Calculated properties

DFT (LDA) predicts that ordered NiSb0.5As0.5 (P-6m2, No. 187) (remark: doubtful: it includes the strain energy of another functional's geometry) has a formation energy of -0.31 eV/atom. DFT-PBEsol predicts that a C54-titanium disilicide(100) slab (7.1 Å thick film) has a mean density of states in a window of roughly ±0.2 eV centred on EF of 0.636 states/eV per atom. DFT (LDA) predicts that Pd2In3 (P-3m1) (remark: doubtful: it includes the strain energy of another functional's geometry) has a formation energy of -0.48 eV/atom. In the lab, it shows a formation enthalpy of -285 kJ/mol, or -0.591 eV per atom (at 300 K, by direct drop calorimetry). PET-OMat-S+D3(BJ) (machine-learned potential) gives ordered In0.5Al0.25Ga0.25S0.25Se0.75 (P3m1, No. 156) a V/N of 25.9 Å^3/atom. PBEsol+D3(BJ) predicts that 3C-silicon carbide has a calculated min. direct gap of 4.442 eV. In the lab, it shows a smallest direct gap of 6.0 eV (cubic, 300 K). DFT-PBE predicts that a tellurium atom occupying a sulfur lattice site in AuTa5S (F-43m, No. 216) (sublattice concentration 1/4) has an energy of substitution of 3.04 eV. RPBE+D3 gives ordered BiSbTe1.25Se1.75 (P2/m, No. 10) (remark: doubtful: it includes the strain energy of another functional's geometry) a formation energy referenced to the C2/m phases of BiSbTe3 and BiSbSe3 of -4.954 meV/atom. DFT-PBEsol gives gold a lattice parameter a of 4.081 angstrom, a density of 19.25 g/cm³, an average nearest-neighbor distance of 2.885 angstrom and a minimum distance between any two atoms of 2.885 angstrom. In the lab, Au (Fm-3m) shows a = 4.079 Å (fcc, 298 K, X-ray diffraction) and a density of 19.32 g/cm³ (ccp, 293 K). DFT-r2SCAN predicts that an AuCu3-type Ga3Lu(111) slab (7.2 Å thick film) has an average nearest-neighbor distance of 2.859 angstrom, an extent of the slab's atomic coordinates along the surface normal of 5.065 angstrom and a minimum distance between any two atoms of 2.804 angstrom. HSE06@PBE gives a neutral vacant selenium site (next to 2 Bi and 1 Sb) in a sheet of BiSbSe2Te (cell size N_atoms = 20) an electron affinity χ of 4.39 eV. DFT-PBEsol predicts that GeSiC (P3m1, No. 156) (remark: doubtful: it includes the strain energy of another functional's geometry) has a formation energy of 0.44 eV/atom. DFT-PBE gives a TiTaCAl(11-20) slab (R3m, No. 160) (4.6 Å thick film) a workfunction of 3.80 eV. DFT-PBEsol gives MgCaF4 (P4/mmm, No. 123) a density of 3.345 g/cm³, an average nearest-neighbor distance of 2.213 angstrom, a mean nearest-neighbour (NN) distance of calcium for a coordination number of 8 of 2.296 angstrom and a mean nearest-neighbour (NN) distance of magnesium for a coordination number of 8 of 2.196 angstrom. DFT-PBEsol gives a Ti3CN2(10-10) slab (P-3m1, No. 164) (5.2 Å thick film) a surface energy γ of 3.38 J/m2. DFT-PBEsol predicts that a lithium magnesium nitride(001) slab (Pnma, No. 62) (10.0 Å thick film) has an IP of 2.92 eV. PBE+D3(BJ) predicts that Li2H2SeO5 (P21, No. 4) has a V/N of 11.1 Å^3/atom. Experimentally, it has a volume of 11.30 Å³/atom (293 K, diffraction). DFT-PBEsol gives a (0001) film of NbSi2 (about 9 Å thick, with Cr for the outermost Nb) an average nearest-neighbor distance of 2.496 angstrom, a thickness t measured between outermost atomic centres of 6.577 angstrom and a substituent–host nearest-neighbor distance in the film of 2.422 angstrom. DFT-PBE predicts that AlGaInP3 (P3m1, No. 156) has a lattice parameter a of 3.998 angstrom, a unit-cell edge length c of 9.836 angstrom, a density of 3.714 g/cm³, an average nearest-neighbor distance of 2.412 angstrom and a minimum distance between any two atoms of 2.368 angstrom. r2SCAN+D3(BJ) gives ordered In0.5Ga0.5S (R3m, No. 160) an electron band mass of 0.19 m0. DFT-r2SCAN predicts that the (010) surface of In3NPAs (Cm) (8.1 Å film) has a calculated min. direct gap of 1.168 eV. DFT-PBEsol gives δ′-niobium nitride (P63/mmc, No. 194) a lattice parameter a of 2.957 angstrom and a unit-cell edge length c of 5.504 angstrom. In the lab, it shows a = 2.97, c = 5.55 Å (δ'). DFT-PBE predicts that PdSe2 (Pa-3) has a mean density of states in a window of roughly ±0.4 eV centred on EF of 0.567 states/eV per atom. DFT-PBE predicts that neutral selenium on the tellurium site (next to 3 W) in ordered W0.5Mo0.5Se1.5Te0.5 (P3m1, No. 156) (supercell size: 36 atoms, reference: pure elements) (remark: doubtful: it includes the strain energy of another functional's geometry) has a ΔEf of -1.02 eV. SCAN gives a boron atom occupying a carbon lattice site in Nb2CAs MAX phase (x_B = 25%) a mean density of states in a window of roughly ±0.4 eV centred on EF of 0.298 states/eV per atom.